Computed values

Task: estimate the PBE+D3(BJ) result for WSeTe (P3m1).
Answer: volume 22 Å³ per atom

Q: What does DFT-PBE give for CsCl-type cesium auride (Pm$\bar{3}$m) (8 GPa)?
A: The volume is 30 Å³ per atom.
When CsAu (Pm-3m) at ambient pressure is measured, the volume is 38.60 Å³/atom (293 K, diffraction).

Task: estimate the PBE+U result for Ba$_2$MnTl$_2$O$_6$ (I4/mmm).
Answer: volume 17 Å³ per atom

Task: estimate the PBE+U result for Sr3CoRhO6 (C2/c).
Answer: volume 14 Å³ per atom

Task: estimate the DFT-PBEsol result for tantalum digermanide (TaGe$_2$) (P6$_2$22) (+2.25% isotropic strain within the (0001) plane).
Answer: volume 16 Å³ per atom
Experiment gives unstrained TaGe2 (P6222) a volume of 15.79 Å³/atom (diffraction).

Task: estimate the DFT-PBEsol result for beta-Pb3P2O8 (R-3m).
Answer: volume 13 Å³ per atom
As measured, Pb3P2O8 (C2/c) has a volume of 13.90 Å³/atom (298 K, diffraction).

Q: What does DFT-PBE give for TlScZr$_2$O$_6$ (Amm2)?
A: The volume is 20 Å³ per atom.

Task: estimate the DFT-PBEsol result for AlTaO4 (Cmmm) (at 15 GPa).
Answer: volume 10 Å³ per atom
As measured, AlTaO4 (C2/m) at ambient pressure has a volume of 11.73 Å³/atom (diffraction).

Q: What does PET-OMAD-S (machine-learned potential) give for In$_2$GaAlO$_4$ (P$\bar{3}$1m) (-0.5% isotropic strain within the (0001) plane)?
A: The volume is 12 Å³ per atom.

Q: What does DFT-PBE give for In$_3$AsSb$_2$ (Imm2) (under uniaxial strain of +0.75% in the [100] direction)?
A: The volume is 34 Å³ per atom.

Task: estimate the PBE+U result for Lu$_2$Fe$_2$O$_5$ (Pbam).
Answer: volume 12 Å³ per atom

Task: estimate the DFT-PBEsol result for ZrSiSe (P4/nmm).
Answer: volume 18 Å³ per atom
In the lab, ZrSiSe (P4/nmm) shows a volume of 18.30 Å³/atom (diffraction).